Simulation summary

We ran DFT-r2SCAN on SrAg₂S₂ (space group Fddd, No. 70) and found that its unit cell dimension a is 8.625 Å, its cell length b is 8.626 Å and its cell length c is 12.84 Å.
We ran MACE-MPA-0 (machine-learned potential) on Ti₃ZrO₈ (space group I-42m, No. 121) and found that its formation energy is -3.17 eV per atom.
When V_Au (q = 0) (site 1 of 4) in MgAu₈Ga₂ (space group P-1, No. 2) (supercell size: 33 atoms) is calculated with DFT-HSE06, the density of states within about 0.4 eV of the Fermi energy is 0.214 states/eV per atom.
We ran DFT-r2SCAN on SrAgSbSe3 (space group P21/m) and found that its calculated band gap is 0.85 eV.
When the Fe₃SnGe (10-11) surface (space group R-3m, No. 166) (slab thickness = 12.7 Å) is calculated with DFT-r2SCAN, the density of states within about 0.2 eV of the Fermi energy is 0.535 states/eV per atom, the spin polarization around the Fermi energy is -17.95 % and the highest spin moment of any atom is 2.963 μB.
We ran DFT-r2SCAN on the (10-10) surface of YRh2Sn (space group P63/mmc) (7.7 Å film) and found that its work function φ is 3.74 eV.
We ran mBEEF on the Pt₄NiAu (101) surface (space group P4/mmm, No. 123) (slab thickness = 10.7 Å) (remark: doubtful: it includes the strain energy of another functional's geometry) and found that its surface energy σ is 1.46 J m⁻².
We ran DD-RSH-CAM on Hf_Ta in 1:2 ordered perovskite Ba₃MgTa₂O₉ (1 out of 6) (remark: doubtful: the run may have ended in a false, metastable or unconverged electronic or spin state) and found that its calculated widest DOS gap near the Fermi level EF is 5.141 eV, its calculated E_gap (HOMO-LUMO) is 0.000 eV and its highest spin moment of any atom is 0.303 μB.
We ran DFT-PBEsol on a (010) thin film of Sc₂ZrNiAu₂Al₃ (~12 Å slab cut parallel to the {10-10} planes of the hexagonal parent structure) and found that its density of states within about 0.2 eV of the Fermi energy is 0.697 states/eV per atom.
When Pb₂Sn₂S₃Se (space group R-3m, No. 166) is calculated with LAK (remark: doubtful), the mh* (harmonic average over directions) is 0.117 m0.
We ran DFT-HSE06 on Mg_Sr (q = 0) in SrMg₅ (space group P6/mmm, No. 191) (Mg-rich environment, 72 atoms per supercell) (remark: doubtful: it includes the strain energy of another functional's geometry) and found that its ΔEf is 0.89 eV.
We ran DFT-r2SCAN on a freestanding sheet of Bi₂Sb₂Ga₂Te₉ and found that its ionisation energy is 5.22 eV.
We ran MACE-MPA-0 (machine-learned potential) on Sr₅AgO₆ (space group C2/m, No. 12) and found that its mean atomic volume is 16.9 Å^3/atom.
We ran DFT-r2SCAN on Sb_Ge (next to 4 Si) in SiGe (space group P-4m2, No. 115) (1 out of 32) and found that its unit cell dimension a is 3.941 Å, its cell length c is 11.06 Å, its average bond length at the dopant site (4 nearest neighbors) is 2.578 Å and its relative change in mean atomic volume is 0.601 %.
We ran DFT-r2SCAN on the YIr₂P₂ (100) surface (space group P4/nmm, No. 129) (slab thickness = 8.2 Å) and found that its mean nearest-neighbour distance is 2.451 Å, its film thickness t from the outermost nuclear positions is 6.684 Å and its minimum interatomic distance is 2.282 Å.
We ran MS0 on Mo_Pd (q = 0) (5-fold site) in MoPd₂Ge₃ (space group Pmc2₁, No. 26) (24-atom cell, chemical potentials of the pure elements) (remark: doubtful: it includes the strain energy of another functional's geometry) and found that its ΔEf is 2.40 eV.
When the TaNi₅ (100) surface (space group C2/m, No. 12) (slab thickness = 15.2 Å) is calculated with r²SCAN+rVV10, the work function φ is 4.76 eV.
When Ir_Pt (next to 3 Pt and 3 Te) in mitrofanovite Pt₃Te₄ (8.33% Ir doping) is calculated with DFT-PBEsol, the density of states within about 0.4 eV of the Fermi energy is 0.353 states/eV per atom.
We ran DFT-HSE06 on L12 TiRh₃ and found that its density of states within about 0.4 eV of the Fermi energy is 0.580 states/eV per atom.
We ran HISS on the (111) surface of Rb2ZrBr6 (space group Fm-3m) (6.1 Å film) and found that its CBM depth below vacuum is 3.03 eV.
When Al substituting for Ge in K2Cu2GeS4 (space group P2/c) (1 in 4) is calculated with DFT-r2SCAN, the total magnetization of the cell is 0.999 μB and the highest spin moment of any atom is 0.103 μB.
We ran DFT-r2SCAN on LaPtBN (space group P4/nmm, No. 129) and found that its unit cell dimension a is 3.838 Å and its cell length c is 7.859 Å. Measurements on it find a = 3.824 Å.
When V_O (q = 0) (site 1 of 3) in ZrTi₂O₆ (space group C2, No. 5) (supercell size: 36 atoms) is calculated with DFT-PBEsol, the average outward breathing displacement of the defect's nearest neighbours is -0.159 Å and the largest displacement of a host atom is 0.344 Å.
When BaScAuTe₃ (space group Cmcm, No. 63) is calculated with DFT-PBEsol, the incompressibility is 44 GPa.